Calculated properties

GeCl2F2 (Fdd2) by HSE06+D3(BJ) => calculated smallest direct gap 6.270 eV
AgNaIn2Te4 (Pmm2) by HSE (remark: doubtful: it includes the strain energy of another functional's geometry) => energy relative to the I-42m order -1.159 meV/atom
Zr4N4AtI3 (Pmm2) by r²SCAN+D3(BJ) => volume 24.6 Å³ per atom
Ba2HfSTe2Se (Immm), ε_biax = -0.8% in the (010) plane by HSE => longest distance from S to its first shell of neighbours 2.463 Å, strain normal to the (010) plane 0.392 %
GdNi4Ga2Al (R-3m) by HSE => calculated band gap 0.00 eV
BeMn3Te4 (P-4m2), +2.25% uniaxial strain along [110] by r²SCAN => volume 29.4 Å³ per atom
tetragonal BaTiO3 (P4mm) by LDA => volume 12.4 Å³ per atom [observed: volume 12.86 Å³/atom (diffraction)]
ScPt2Hg (P4/mmm) by HSE (remark: doubtful: it includes the strain energy of another functional's geometry) => energy of formation -0.83 eV per atom
Co2Pd2Ni3 (Cm) by r²SCAN => density of states within about 0.2 eV of the Fermi level 0.864 states/eV per atom, spin polarisation near the Fermi level -69.49 %, largest spin moment on one atom 2.138 μB
SrO2 (I4/mmm) by GGA-PBEsol => volume 13.6 Å³ per atom [observed: volume 13.76 Å³/atom (diffraction)]
Cr3CoAl4 (P4/mmm) by WC => net moment 0.95 μB per atom
InAl3NSb3 (R3m) by SevenNet-l3i5 (machine-learned potential) => energy of formation -0.06 eV per atom
Ti4NbCo5 (P4/mmm), external pressure of 4 GPa by rMS-RPBEl (remark: doubtful) => net moment 0.38 μB per atom
LiNaAl2Se4 (I-42m) by GGA-PBEsol => density 3.371 g/cm³, mean distance to the nearest neighbour 2.477 Å, lattice constant a 5.519 Å, lattice constant c 12.93 Å, mean distance from the Na site to its 4 nearest neighbours 2.753 Å
In3Al2N2As3 (Imm2) by PET-MAD-S 1.6+D3(BJ) (machine-learned potential) => elastic Debye temperature 333.2 K
Sc6LuGaO (F-43m) by LAK => density of states within about 0.2 eV of the Fermi level 0.552 states/eV per atom
SrSnS2 (Pmc21) by PET-OMAD-S (machine-learned potential) => elastic Debye temperature 246.2 K
BaSrCrSnO6 (F-43m), ε_biax = +1.5% in the (001) plane by MACE-MPA-0 (machine-learned potential) => volume 13.4 Å³ per atom
Ti4MoCu3 (P4/mmm) by EAM (force field) (remark: without LO-TO splitting) => top optical phonon 251 cm⁻¹
SrAcFeO4 (I4mm), parallel spins by GGA-PBEsol => density of states within about 0.4 eV of the Fermi level 0.352 states/eV per atom, spin polarisation near the Fermi level -40.41 %, largest spin moment on one atom 2.962 μB
Nb4W2CoCu (R-3m) by GGA-PBEsol => volume 15.6 Å³ per atom
CdPb4S3Se2 (I4/mmm) by HSE => energy of formation -0.57 eV per atom
ScO2 (C2/m) by HSE => calculated smallest direct gap 5.406 eV
La4Ti3O12 (R-3), at 12 GPa by HSE => lattice constant a 5.444 Å, lattice constant c 25.46 Å, density 6.793 g/cm³, mean distance to the nearest neighbour 1.989 Å, shortest distance from O to its first shell of neighbours 1.835 Å, longest distance from O to its first shell of neighbours 2.049 Å [observed: La4Ti3O12 (12R, R-3) at ambient pressure: a = 5.551, c = 26.178 Å]
Mg2PdO3 (Immm) by GGA-PBEsol => volume 10.0 Å³ per atom
CrVZrN3 (P3m1), ε_biax = +0.75% in the (0001) plane by PET-OMat-S (machine-learned potential) => volume 9.9 Å³ per atom
Co2Ni (C2/m) by SevenNet-0 (machine-learned potential) => volume 10.8 Å³ per atom
BaLi4Sb2 (R-3m) by AM05 => calculated band gap 0.50 eV
HfTiAg (I4mm) by GGA-PBEsol => density 10.16 g/cm³, mean distance to the nearest neighbour 2.847 Å, lattice constant a 3.070 Å, lattice constant c 11.59 Å, mean distance from the Ti site to its 12 nearest neighbours 2.929 Å
Ag3NbS3Se (R3m) by GGA-PBEsol => mean electron mass 1.29 electron masses
Ba6NiMn (P-31c) by PET-OMat-S (machine-learned potential) (remark: not the ground state; without LO-TO splitting) => top optical phonon 119 cm⁻¹
V2TiZr2N5 (R3m) by r²SCAN => volume 10.2 Å³ per atom